Computed values

## Li2TlGaS4 in I-4, on the lattice of Li2TlGaSe4
GW (G₀W₀@PBEsol) results
theoretical band gap: 2.60 eV

## trigonal Pb1 S1 Se3 Zn3 in #156, using the CdZn₃SSe₃ cell parameters
vdW-DF2 results
theoretical band gap: 1.13 eV

## tetragonal Ag1 Au2 Zn1 in #123, 12 GPa
MS-B86bl results
theoretical band gap: 0.00 eV

## monoclinic Ag1 Al6 Cu1 Ti4 in #12
hybrid DFT (HSE06) results
theoretical band gap: 0.00 eV

## cubic Ba2 Lu1 O6 P1 in #225, (001) plane strained biaxially by -0.8%
HISS+SOC results
theoretical band gap: 7.10 eV

## tetragonal Ag1 K1 Mg1 Te2 in #119
hybrid DFT (HSE06) results
theoretical band gap: 2.21 eV

## monoclinic Cd1 S1 Se2 Zn2 in #8, +2% [100] uniaxial strain
DFT-PBEsol results
theoretical band gap: 0.92 eV

## cubic Hf2 V1 W1 in #225, using the Nb₂VW cell parameters
optPBE-vdW results
theoretical band gap: 0.00 eV

## monoclinic Al3 Hg3 O2 S1 Sb3 in #8
DFT (r2SCAN) results
remark: doubtful: two programs disagree under PBEsol
theoretical band gap: 0.65 eV

## chalcopyrite ZnSiAs₂ in #122, 1.5 GPa
DD-RSH-CAM results
theoretical band gap: 1.67 eV
observed: ZnSiAs2 (chalcopyrite, I-42d) at ambient pressure: band gap = 1.7 eV (300 K, direct)

## cubic Ga2 Li1 Rh1 in #225
AM05 results
theoretical band gap: 0.00 eV
observed: band gap = 0 eV (a metal, no gap)

## rhombohedral Ba2 Br1 Sb1 in #166
hybrid DFT (HSE06) results
theoretical band gap: 1.55 eV

## LT-TiPtGe
hybrid DFT (HSE06) results
theoretical band gap: 1.65 eV

## orthorhombic Ta1 Ti5 in #65
DFT (r2SCAN) results
theoretical band gap: 0.00 eV

## monoclinic O2 Rb1 Sb1 in #15
DFT-PBEsol results
theoretical band gap: 2.15 eV

## BeHg3S2Se2 in Fmm2, +1% biaxial strain in the (001) plane
TM results
theoretical band gap: 0.45 eV